Computed values

DD-r2SCANH predicts that Cu substituting for Sn in Cd2SnO4 (Pbam) (1 in 4) (remark: doubtful: a hybrid seldom loses a moment, so this one has probably kept a false state from its start) has a theoretical largest gap near EF of 0.778 eV, a theoretical energy separation between the highest filled and lowest empty states of 0.000 eV, a total spin magnetic moment of the cell of 0.000 μB and a max. atomic spin moment ms of 0.000 μB.
PBEsol predicts that cubic MgRuIrSn (F-43m) has a stiffness matrix element C44 of 116.5 GPa, a νH of 0.275, an aggregate compressional wave velocity VP of 5.243 km s⁻¹, a S-wave velocity of the polycrystalline material of 2.922 km s⁻¹ and an elastic Debye temperature θD of 389.4 K.
GW (G0W0 from HSE06) predicts that Sb substituting for Si in Bi2SiO5 (Cmc21) (1 in 4) (remark: doubtful) has a theoretical largest gap near EF of 2.019 eV.
optB88-vdW gives Li_V in D022 VAl3 (1/9 substitution) (remark: doubtful: it includes the strain energy of another functional's geometry) a substitution energy of 1.10 eV.
PBEsol gives the (11-20) surface of HgSbAs (P3m1) (21.8 Å film) a work function Φ of 4.39 eV.
r2SCAN gives Cd_Al (4-fold site) in theta-Al2O3 (1/16 substitution) a total spin magnetic moment of the cell of 1 μB and a max. atomic spin moment ms of 0.326 μB.
HSE06 predicts that the (100) surface of NaAlI4 (I-4) (7.1 Å film) has a surface energy of 0.01 J m⁻².
PET-OMat-S (machine-learned potential) gives monoclinic Rh4CoNi5 (C2/m) (remark: without LO-TO splitting) a top zone-centre optical mode of 253 cm-1.
PBEsol gives TiTaNbRu3 (P4mm) a formation energy from the elements of -0.42 eV/atom.
HSE06 gives neutral O_i in tetragonal CaPtZnAl2 (I4mm) (25-atom host supercell, chemical potentials taken from the elemental phases) (remark: doubtful: it includes the strain energy of another functional's geometry) a defect formation enthalpy ΔHf of -3.38 eV.
HSE06 gives the (101) surface of MgNb2Ir3 (P4/mmm) (11.3 Å film) (remark: doubtful: it includes the strain energy of another functional's geometry) a surface energy of 2.42 J m⁻².
HSE06 predicts that a (100) slab of tetragonal BaZrN2 (P4/nmm) (thickness t = 4.1 Å) has a VBM depth below vacuum of 3.17 eV.
r2SCAN gives monoclinic Sr2SiO4 (P21/m) a formation energy from the elements of -3.23 eV/atom. When Sr2SiO4 (phase not stated) is measured, the formation enthalpy is -2304.5 kJ/mol (298 K).
r2SCAN predicts that tetragonal Nb2Co2GaAs (I-42d) has a formation energy from the elements of -0.52 eV/atom.
TPSS predicts that neutral I_i in rhombohedral CaTlTeI (R3m) (28-atom supercell) (remark: doubtful) has a total spin magnetic moment of the cell of 0.169 μB and a max. atomic spin moment ms of 0.039 μB.
HSEsol gives a (010) slab of monoclinic HgZn2Te3 (Cc) (thickness t = 13.2 Å) a theoretical lowest direct band-gap energy E_dir of 1.778 eV.
PET-MAD-S 1.6 (machine-learned potential) predicts that WC-type VN has a stiffness matrix element C44 of 237.6 GPa, a νH of 0.164, an aggregate compressional wave velocity VP of 10.10 km s⁻¹, a S-wave velocity of the polycrystalline material of 6.405 km s⁻¹ and an elastic Debye temperature θD of 1026 K. Experimentally, VN (B1, Fm-3m) has a Debye temperature of 420 K (calorimetric, computed per mole of metal atoms, not per mole of all atoms, low-temperature specific heat). Experimentally, VN (Fm-3m) has a Poisson's ratio of 0.256 (film, VRH average of measured elastic constants).
r2SCAN gives In_Al (site 1 of 4) in rhombohedral AgAl7 (R-3m) (1/28 substitution) a DOS near EF (about ±0.4 eV) of 0.336 states/eV per atom.
r2SCAN predicts that trigonal Ta2MoCo8Ni (P3m1) has a lattice parameter a of 4.677 Å and a lattice parameter c of 7.786 Å.
HISS+SOC predicts that a (110) slab of cubic ZrIrCoZn (F-43m) (thickness t = 8.7 Å) (remark: doubtful: it includes the strain energy of another functional's geometry) has a surface energy of 2.30 J m⁻².
rVV10 gives CoS2O6F2 (P-3) a formation energy from the elements of -1.42 eV/atom.
HSE06 predicts that neutral O_i in tetragonal Nb3Ru5B2 (P4/mbm) (40-atom supercell) has a DOS near EF (about ±0.4 eV) of 0.170 states/eV per atom.
r2SCAN+SOC gives Zn_In (site 4 of 4) in trigonal In4Au3SnBi (P3m1) (1/16 substitution) a DOS near EF (about ±0.4 eV) of 0.340 states/eV per atom.
r2SCAN gives neutral O_i in tetragonal CrPt3 (I4/mmm) (32-atom supercell) a DOS near EF (about ±0.4 eV) of 0.916 states/eV per atom, a spin polarization around the Fermi energy of 0.89 %, a total spin magnetic moment of the cell of 0.604 μB and a max. atomic spin moment ms of 3.025 μB.
r2SCAN predicts that Co_Si in orthorhombic ordered Si0.5Ge0.25Sn0.25 (Fmm2) (1/16 substitution) has a lattice parameter a of 4.071 Å, a cell parameter along the b axis of 9.555 Å, a lattice parameter c of 10.28 Å, a ⟨dNN⟩ (dopant site, 4-fold coordination) of 2.303 Å and a volumetric strain based on volume per atom of -1.671 %.
MVS predicts that tetragonal Hf2RuSi2 (P4/mbm) has a DOS near EF (about ±0.4 eV) of 0.362 states/eV per atom.
r2SCAN+rVV10 predicts that a sheet of Zr4SnSe10 (C2/m) (2 layers) has a VBM depth below vacuum of 6.07 eV.
r2SCAN+SOC gives a (110) slab of cubic HfZrMoIr (F-43m) (thickness t = 4.6 Å) a DOS near EF (about ±0.2 eV) of 0.958 states/eV per atom.
r2SCAN+SOC gives tetragonal Mg2Ir2Si (P4/mbm) a DOS near EF (about ±0.2 eV) of 0.450 states/eV per atom.
HSE06+D3(BJ) gives In2Sb2S3Te3 (R3m) a formation energy from the elements of -0.40 eV/atom.
r2SCAN predicts that S_I in monoclinic BaTeI (C2/m) (1/10 substitution) has a lattice parameter a of 8.235 Å, a cell parameter along the b axis of 16.42 Å, a lattice parameter c of 4.854 Å, a ⟨dNN⟩ (dopant site, 4-fold coordination) of 3.046 Å and a volumetric strain based on volume per atom of -1.271 %.
r2SCAN-L predicts that a neutral Pd-on-La antisite in La2IrPd3Ga4 (P-4m2) (30-atom cell, from the pure elements) (remark: doubtful: it includes the strain energy of another functional's geometry) has a defect formation enthalpy ΔHf of 2.76 eV.